Computed values

Calculations on Al$_{4}$TaZr [Imma, orthorhombic] with MACE-MPA-0 (machine-learned potential) yield a bulk elastic modulus of 133 GPa.
With DFT-PBE, we obtain for PdCo$_{2}$Mn [P4mm, tetragonal] (+2% axial strain in the [110] direction) a volume per atom of 13.0 Å^3/atom.
Experimentally, unstrained Pb2CrO5 (C2/m) has a volume of 16.09 Å³/atom (diffraction). With DFT (LDA), we obtain for phoenicochroite (Pb$_{2}$CrO$_{5}$) (+0.8% axial strain in the [100] direction) a volume per atom of 15.2 Å^3/atom.
Calculations on Ge2SbGaTe5 [P3m1] with vdW-DF-C09 yield a density of states N(E) averaged over approximately E$_{F}$ ± 0.2 eV of 0.283 states/eV per atom.
With revTPSS, we obtain for CuSr$_{2}$O$_{2}$Br [R-3m, rhombohedral] a computed E$_{gap}$ of 2.57 eV.
Calculations on CuAu-type GaInAs$_{2}$ with PET-OMAD-S (machine-learned potential) yield a volume per atom of 25.4 Å^3/atom.
With PBE+D3(BJ), we obtain for MoWS$_{3}$Se [P3m1, trigonal] (biaxially strained by +1% in the (0001) plane, cell otherwise fixed) a ΔE vs. the undeformed cell of 2.858 meV atom⁻¹ and a ⟨σ$_{∥}$⟩ (tension positive) of 2.691 GPa.
Experimentally, unstrained SiC (3C, F-43m) has an electron mass of 0.32 m_e (conductivity). Calculations on 3C-SiC [F-43m] (+1.2% uniaxial strain along [001]) with DFT (LDA) yield an effective mass of electrons of 0.29 m_e.
With PBE+D3(BJ), we obtain for HfSSe [P3m1, trigonal] an elastic stiffness constant C$_{33}$ of 44.84 GPa and an elastic stiffness constant C$_{44}$ of 12.71 GPa.
Calculations on GaInSeTe [P-6m2, hexagonal] with PBEsol+D3(BJ) yield an enthalpy of formation of -0.35 eV per atom.
Calculations on In5Sn [R32] (-1% biaxial strain in the (0001) plane) with PBE+SOC (remark: doubtful) yield a ΔE vs. the undeformed cell of 0.411 meV atom⁻¹.
Calculations on NiPdPtFe [Pmmm, orthorhombic] with WC yield a density of states N(E) averaged over approximately E$_{F}$ ± 0.2 eV of 0.795 states/eV per atom, an average band velocity magnitude at E$_{F}$ of 3.123 10⁵ m/s, a degree of spin polarisation around E$_{F}$ of -55.79 % and a highest spin magnetic moment among all atomic sites of 3.181 Bohr magnetons.
Calculations on CoPd$_{3}$Se$_{2}$Te$_{2}$ [P3m1, trigonal] ((0001) in-plane biaxial strain of -1.2%) with r2SCAN+rVV10 yield a density of states N(E) averaged over approximately E$_{F}$ ± 0.2 eV of 0.638 states/eV per atom.
With DFT-PBE, we obtain for KAgTe [P4/nmm] a lowest zone-center optical phonon frequency (negative if imaginary) of 15.95 1/cm.
Calculations on VSnTe4 [P3m1] with DFT-PBEsol (remark: doubtful: it includes the strain energy of another functional's geometry) yield an enthalpy of formation of -0.14 eV per atom.
Calculations on SnGa$_{2}$CdO$_{6}$ [P-6m2, hexagonal] (pressure: 9 GPa) with DFT (LDA) yield a density of states N(E) averaged over approximately E$_{F}$ ± 0.2 eV of 0.100 states/eV per atom.